First-principles data

Co1 K1 Na1 O3 [C2/c, No. 15] by r2SCAN+U => V/N 13.3 A^3/atom
NbVC2 [I41/amd] by r2SCAN => V/N 10.3 A^3/atom
Ca2 Co1 O4 [I4/mmm, No. 139] by r2SCAN => V/N 11.2 A^3/atom
O13 U5 [Pbam, No. 55] by r2SCAN+U => V/N 15.5 A^3/atom
Nb4WSi3 [I4/mcm] by PBE => V/N 15.8 A^3/atom
namansilite (NaMnSi₂O₆) by r2SCAN+U => V/N 10.6 A^3/atom [lab value: volume 10.60 Å³/atom (diffraction)]
Cu2 F6 Li1 Na1 [Pc, No. 7] by r2SCAN => V/N 11.3 A^3/atom
Sn2 Sr1 [Fd3̄m, No. 227] by PBE => V/N 94.2 A^3/atom
cubic antifluorite K₂IrCl₆ by r2SCAN+rVV10 => V/N 24.6 A^3/atom
Cu1 F6 K2 Mn1 [P4/mmm, No. 123] by r2SCAN+U => V/N 13.7 A^3/atom
Ag4 In1 Sm1 [R3m, No. 160] by r2SCAN => V/N 20.5 A^3/atom
LiSrAs [P63/mmc] by PBE => V/N 24.0 A^3/atom [lab value: LiSrAs (Pnma): volume 23.13 Å³/atom (295 K, diffraction)]
Al6 Li3 O8 [P3̄m1, No. 164] by r2SCAN => V/N 9.0 A^3/atom
C1 Ir3 Li4 Sn1 [P3m1, No. 156] by r2SCAN => V/N 14.1 A^3/atom
O3 Pt1 Sr1 [Cmcm, No. 63] by vdW-DF3-opt2 => V/N 12.5 A^3/atom
F6 Ni1 Pd1 Rb2 [R3m, No. 160] by r2SCAN+U => V/N 15.8 A^3/atom
Li1 Na5 [P6̄m2, No. 187] by r2SCAN => V/N 34.9 A^3/atom
Ac1 Se2 Tl1 [I4₁/amd, No. 141] by r2SCANh => V/N 33.7 A^3/atom
Ge2 Hg1 Li4 Pt1 [R3m, No. 160] by r2SCAN => V/N 14.9 A^3/atom
Ge3 Nb5 [P6₃/mcm, No. 193] by r2SCAN => V/N 16.9 A^3/atom
CsCl-type MgPd [Pm3̄m, No. 221] by PBE => V/N 16.2 A^3/atom [lab value: volume 15.78 Å³/atom (diffraction)]
Mg1 Na1 P1 [P4/nmm, No. 129] by PBE => V/N 21.6 A^3/atom
monoclinic LiVO₃ [C2/c, No. 15] by r2SCAN => V/N 11.6 A^3/atom
La5Sn3 [I4/mcm] by PBE => V/N 33.1 A^3/atom